orthorhombic ordered Sc3Te0.5Se0.5 (Amm2) (+1% isotropic strain within the (001) plane) was studied in DFT-r2SCAN (remark: doubtful: the average over energy may be far from the value at the Fermi level itself, and can even change the other way), where its D(E) averaged from about 0.2 eV below to about 0.2 eV above E_F equals 1.097 states/eV per atom. tetragonal CrCo7 (P4/mmm) (-1.5% isotropic strain within the (001) plane) was studied in DFT-PBEsol (remark: doubtful), where its D(E) averaged from about 0.2 eV below to about 0.2 eV above E_F equals 1.247 states/eV per atom, its spin polarisation near the Fermi level equals -50.59 %, its largest on-site spin moment equals 1.626 Bohr magnetons, its strain energy E_s equals 4.845 meV atom⁻¹ and its mean in-plane stress σ_∥ (positive = tensile) equals -4.717 GPa. Within DFT-HSE06, Rh2TiGe (Fm-3m) is found to have a D(E) averaged from about 0.2 eV below to about 0.2 eV above E_F of 0.876 states/eV per atom and a Fermi velocity averaged over the Fermi surface of 2.587 10⁵ m/s. Mg5Zn (Amm2) was studied in DFT-HSE06, where its D(E) averaged from about 0.2 eV below to about 0.2 eV above E_F equals 0.291 states/eV per atom. Within DFT-r2SCAN, tetragonal arsenic dioxide (I41/amd) is found to have a D(E) averaged from about 0.2 eV below to about 0.2 eV above E_F of 0.290 states/eV per atom. monoclinic NiIr2Se4 (C2/m) was studied in DFT (LDA), where its D(E) averaged from about 0.2 eV below to about 0.2 eV above E_F equals 0.751 states/eV per atom. Within DFT-PBEsol, Pb2FeTaO6 (P4/mmm) (-2.4% biaxial strain in the (110) plane) (remark: not the ground state) is found to have a D(E) averaged from about 0.2 eV below to about 0.2 eV above E_F of 0.329 states/eV per atom, a spin polarisation near the Fermi level of -54.79 % and a largest on-site spin moment of 2.536 Bohr magnetons. When unstrained Pb2FeTaO6 (alloy, R3m) is measured, the ordered moment is 3.08 μB (for Fe, 10 K, neutron powder diffraction). tetragonal TiNb4 (I4/m) was studied in AM05, where its D(E) averaged from about 0.2 eV below to about 0.2 eV above E_F equals 1.613 states/eV per atom. Within DFT (LDA), orthorhombic Nb2Ru5Ni (Pmmm) is found to have a D(E) averaged from about 0.2 eV below to about 0.2 eV above E_F of 0.938 states/eV per atom. Within SG4, monoclinic Ca2ZnIn2 (C2/m) is found to have a D(E) averaged from about 0.2 eV below to about 0.2 eV above E_F of 0.564 states/eV per atom. monoclinic Mo2Ir3Co3 (Pm) was studied in DFT-PBEsol, where its D(E) averaged from about 0.2 eV below to about 0.2 eV above E_F equals 0.818 states/eV per atom, its spin polarisation near the Fermi level equals 6.56 % and its largest on-site spin moment equals 0.597 Bohr magnetons. tetragonal Co3CuAl4 (P4/mmm) was studied in DFT-r2SCAN, where its D(E) averaged from about 0.2 eV below to about 0.2 eV above E_F equals 0.358 states/eV per atom.